Computed values

| crystal | symmetry | case | method | remark | result | experiment |
|---|---|---|---|---|---|---|
| rubidium bromide | Pm-3m, No. 221 | (110) slab, thickness t = 5.6 Å | PBE+D3(BJ) | doubtful: it includes the strain energy of another functional's geometry | γ_surf 0.27 J/m2 | - |
| Cu2NF | P-4m2 | neutral Cu vacancy, 32-atom cell | DFT-r2SCAN | - | near-Fermi-level density of states (DOS, window half-width ≈ 0.4 eV) 0.367 states/eV per atom | - |
| SnAlCuO4 | Imma, No. 74 | neutral tin on the aluminum site, 28-atom simulation cell | DFT-PBE | - | mean radial displacement of the defect's first coordination shell (positive outward) 0.313 Å; maximum host-atom displacement 0.364 Å | - |
| SnSiO4 | C2, No. 5 | - | DFT-PBE | - | electron effective mass m* 0.63 m_0 | - |
| Hf4NbC3N2 | Imm2 | - | rSCAN | doubtful: it includes the strain energy of another functional's geometry | heat of formation -1.45 eV atom⁻¹ | - |
| germanium oxide | - | thin film exposing the (101) face, approximately 7 Å thick | DFT (LDA) | - | ionization energy 7.82 eV | - |
| Pb3Y | Pm-3m, No. 221 | - | DFT-PBE | - | mean atomic volume 29.4 Å³ per atom | volume = 28.05 Å³/atom (diffraction) |
| MgZn3S2Se2 | P3m1 | neutral Mg vacancy, 32-atom cell, from the pure elements | DFT-PBE | - | E_form 4.30 eV | - |
| rock-salt lead(II) selenide | Fm-3m, No. 225 | (001) slab, thickness t = 15.5 Å | DFT (LDA) | - | theoretical bandgap energy 0.47 eV | bulk PbSe (cubic, Fm-3m): band gap = 0.28 eV |
| CdHgScNa | P4mm, No. 99 | (110) slab, thickness t = 4.9 Å | PET-OMat-S (machine-learned potential) | - | γ_surf 0.59 J/m2 | - |
| zinc-blende ZnS | - | neutral zinc vacancy, 32-atom simulation cell | PW91 | doubtful: the moment doesn't fit the electron count, so bands are partly filled on this k-mesh | net spin magnetization integrated over the cell 0.889 μ_B; max. atomic spin moment ms 0.151 μ_B | - |
| InAlSc4N6 | C2/m, No. 12 | - | DFT-r2SCAN | - | heat of formation -1.61 eV atom⁻¹ | - |
| ScTaInC | P-6m2 | - | RPBE | - | near-Fermi-level density of states (DOS, window half-width ≈ 0.4 eV) 0.371 states/eV per atom | - |
| VTi2HfO8 | Cm, No. 8 | - | DFT-PBE | - | avg. distance from Ti to its 5 NNs 1.968 Å; avg. distance from Hf to its 5 NNs 2.028 Å | - |
| HfZr2TiO8 | C222 | N substituting for O (next to 1 Hf and 2 Zr), 12.5% N | DFT-PBEsol | - | net spin magnetization integrated over the cell 1 μ_B; max. atomic spin moment ms 0.475 μ_B | - |
| Hf5ZrN6 | P2/m | neutral Hf vacancy (site 3 of 3), 24-atom cell | DFT-PBEsol | - | near-Fermi-level density of states (DOS, window half-width ≈ 0.4 eV) 0.249 states/eV per atom | - |
| Mo3Ta | R-3m, No. 166 | - | optB88-vdW | - | near-Fermi-level density of states (DOS, window half-width ≈ 0.4 eV) 0.532 states/eV per atom | - |
| Au2Ti | I4/mmm, No. 139 | (001) slab, thickness t = 16.9 Å | DFT-PBE | doubtful | γ_surf 1.74 J/m2 | - |
| Mg2SnGe5O8 | Pm | - | HSE06@PBE | - | theoretical bandgap energy 1.70 eV | - |
| hafnium titanate | P2/c, No. 13 | (001) slab, thickness t = 7.7 Å | DFT-PBE | - | average nearest-neighbor distance ⟨dNN⟩ 1.943 Å; extent of the slab's atomic coordinates along the surface normal 6.111 Å; minimum nearest-neighbour distance 1.823 Å | - |
| Co2CeSi2 | I4/mmm, No. 139 | (100) slab, thickness t = 3.9 Å | DFT-PBE | - | workfunction 4.01 eV | - |
| elemental iron | - | thin film exposing the (111) face, ca. 7 Å thick, outermost iron exchanged for cobalt | DFT-PBEsol | - | workfunction 4.50 eV | - |
| HgCdSSe | R3m, No. 160 | (11-20) slab, thickness t = 8.5 Å | DFT-PBEsol | - | γ_surf 0.27 J/m2 | - |
| TaYSi2 | Pmc21, No. 26 | (010) slab, thickness t = 10.6 Å | DFT-PBEsol | - | workfunction 3.28 eV | - |